Calculated properties

ScGaAl2O6 (R3) | RPBE | calculated smallest direct gap 4.272 eV
BrF3 (Cmc21), +3% uniaxial strain along [001] | GW (G0W0@PBEsol) | calculated smallest direct gap 5.739 eV
ScInAl2O6 (P-3m1), +2% axial strain along [11-20] at fixed cross-section | DFT (PBE) | calculated smallest direct gap 3.014 eV
2H delafossite copper gallium oxide, +1.6% isotropic strain within the (0001) plane | HSE06+D3(BJ) | calculated smallest direct gap 3.418 eV [measured: unstrained CuGaO2 (Pna21): band gap 1.47 eV (powder, diffuse reflectance absorption edge)]
alpha-cristobalite silica (P41212), -2% strain applied along the [110] axis | DFT (PBE) | calculated smallest direct gap 5.543 eV [measured: unstrained SiO2 (P42/mnm): optical gap 8.75 eV (single crystal, 290 K, optical absorption threshold)]
Bi3SbSe6, free-standing 2D crystal, -1% in-plane uniaxial strain perpendicular to the shortest lattice vector | DFT (PBEsol) | calculated smallest direct gap 1.077 eV
Na2TaNbO6 (C2) | HSE06@PBE | calculated smallest direct gap 5.953 eV
HfSnO4 (Cmmm) | DFT (PBEsol) | calculated smallest direct gap 2.091 eV